DFT results

When HfTi3Bi2As2 (space group P3m1) is calculated with r2SCAN meta-GGA, the volume is 20.6 Å3/atom.
We ran r2SCAN meta-GGA on Sr2AgSn3 (space group Cm) and found that its volume is 29.0 Å3/atom.
We ran r2SCAN meta-GGA on MgRhSn (space group P6̄2m) and found that its volume is 18.0 Å3/atom.
We ran r2SCAN meta-GGA on Al₂B₃HO₈ (space group Pnma) and found that its volume is 12.5 Å3/atom. In the lab, it shows a volume of 12.45 Å³/atom (293 K, diffraction).
We ran r2SCAN meta-GGA on Ge₆Mn₆Zr (space group Immm) and found that its volume is 14.2 Å3/atom. Experimentally, Ge6Mn6Zr (P6/mmm) has a volume of 14.27 Å³/atom (diffraction).
When AcCoCsF₆ (space group Imma) is calculated with r2SCAN+U, the volume is 18.4 Å3/atom.
We ran r2SCAN meta-GGA on Sc₂Si₂Zr (space group P4/mbm) and found that its volume is 19.2 Å3/atom.
When Sr5La (space group Amm2) is calculated with r2SCAN meta-GGA, the volume is 53.0 Å3/atom.
When Ca3Pd4Sn2 (space group C2/m) is calculated with r2SCAN meta-GGA, the volume is 22.7 Å3/atom.
When EuIn₂ (space group P6₃/mmc) is calculated with r2SCAN meta-GGA, the volume is 28.2 Å3/atom. Experiment gives it a volume of 28.11 Å³/atom (diffraction).
We ran r2SCAN meta-GGA on AuGa₂Rh₃ (space group P4/mmm) and found that its volume is 14.3 Å3/atom.
When HfIr₂LaTi (space group I4̄m2) is calculated with r2SCAN meta-GGA, the volume is 21.3 Å3/atom.
When I₃SrTl (space group Cmcm) is calculated with r2SCAN+rVV10, the volume is 42.1 Å3/atom.
When CuMg₁₁Sr (space group C2/m) is calculated with r2SCAN meta-GGA, the volume is 23.4 Å3/atom.
We ran r2SCAN meta-GGA on B₂Hf₂In (space group Cmmm) and found that its volume is 14.8 Å3/atom.
We ran r2SCAN meta-GGA on AuCaPd₂ (space group P4/mmm) and found that its volume is 17.6 Å3/atom.